First-principles data

Fe₂CoPt (Amm2), +3% strain along the [001] axis, no transverse cell relaxation / r²SCAN / calculated bandgap 0.00 eV
Sb₂S₃ (diantimony trisulfide), 2D sheet, biaxial in-plane strain ε = +1.6% / HSE06@PBE / calculated bandgap 1.84 eV
Mo₃VS₂Te₆ (Pmm2) / rev-vdW-DF2 / distance from Te to its farthest first-shell neighbor 2.765 Å
chalcopyrite CGSe, under 2 GPa pressure / SevenNet-0 (machine-learned potential) / lowest ω_opt(Γ) (< 0 if imaginary) 46.29 cm^-1
MgCrBO4 (Ccc2) / PBE+U / formation energy per atom -2.57 eV atom⁻¹
V₃Fe₃Sn₂ (P-6m2) / PBE / lattice parameter along the a axis 5.557 Å / cell length c 4.406 Å / ρ 7.861 g/cc / mean nearest-neighbour distance 2.564 Å / shortest bond length from Fe to its first coordination sphere 2.485 Å / distance from Fe to its farthest first-shell neighbor 3.072 Å
Ge2Cr2O5 (P-3m1) / LDA (remark: doubtful: it includes the strain energy of another functional's geometry) / formation energy per atom -1.61 eV atom⁻¹
Co₃Cu₃Sb₂ (P4mm), using the Co₃Au₃Sb₂ cell parameters / PBEsol / mean nearest-neighbour distance 2.641 Å / mean distance d_avg of the 12 nearest atoms from the Cu site 2.884 Å
MgCdZn₂O₄ (P3m1), P3m1 configuration, 10% heteroatomic pairs / PBE / relative energy taking the P3m1 atomic ordering with 20% unlike-species pairs as zero 0.014 meV/atom
CoSe (cobalt monoselenide) (P6₃/mmc), under 6 GPa pressure / PET-OMat-S (machine-learned potential) / volume 14.0 Å3/atom [experimental value: CoSe (P63/mmc) at ambient pressure: volume 15.12 Å³/atom (diffraction)]
Fe₂PtMn (I4/mmm) / PBEsol (remark: not the ground state) / magnetization M 2.16 μ_B/atom
TiGeO₄ (Pnc2) / LDA / calculated bandgap 2.28 eV
BaSrMnWO6 (F-43m) / PBEsol / maximum local spin moment 4.135 μB
Ca₂TiSnO₆ (P4/mmm), under 6 GPa pressure / rigid-ion Morse (force field) / volume 11.8 Å3/atom
Hf₃N₂ (R3m), (0001) plane strained biaxially by +1.5% / PBEsol / volume 13.9 Å3/atom
GaAlNP (P3m1), [11-20], [1-100] shear strain component = +3% / PBE / mean nearest-neighbour distance 2.073 Å / shortest bond length from Al to its first coordination sphere 2.040 Å / distance from Al to its farthest first-shell neighbor 2.093 Å